Q: What does DFT-PBE give for ZrHfGe<sub>2</sub>O<sub>8</sub> in I-4?
A: The lattice constant a is 4.900 Å and the lattice constant c is 10.64 Å.

Q: What does HSEsol give for a vanadium substitutional on Ti in columbite titanium(IV) oxide (sublattice concentration 1/8)?
A: The calculated gap between filled and empty levels is 2.854 eV, the net spin moment of the cell is 1 μB and the largest spin moment on one atom is 0.984 μB.

As measured, undoped LaAlO3 (R-3c) has a band gap of 5.6 eV (single crystal, optical measurement).
Task: estimate the DFT-PBEsol result for a Sr substitutional on La in rhombohedral perovskite lanthanum aluminum oxide (sublattice concentration 1/8).
Answer: calculated widest gap near the Fermi level 3.993 eV and calculated gap between filled and empty levels 0.000 eV

Task: estimate the DFT-PBEsol result for a Zr substitutional on Nb in fergusonite yttrium orthoniobate in C2/c (sublattice concentration 1/4).
Answer: substitution energy 0.88 eV

Task: estimate the DFT-PBEsol result for the neutral In vacancy in ScInN<sub>2</sub> in P3m1 (36-atom supercell, referenced to the pure elements).
Answer: defect formation energy 6.73 eV

Q: What does DFT (LDA) give for CuNi<sub>2</sub>Co<sub>2</sub> in R-3m?
A: The calculated band gap is 0.00 eV.

Q: What does DFT-PBEsol give for ThYP<sub>4</sub> in Pmn2<sub>1</sub>?
A: The energy of formation is -1.06 eV/atom.

Task: estimate the DFT-PBEsol result for a F substitutional on O (next to 1 Ir and 2 Pt) in PtIrO<sub>4</sub> in Cmmm (sublattice concentration 1/16).
Answer: density of states within about 0.4 eV of the Fermi level 0.547 states/eV per atom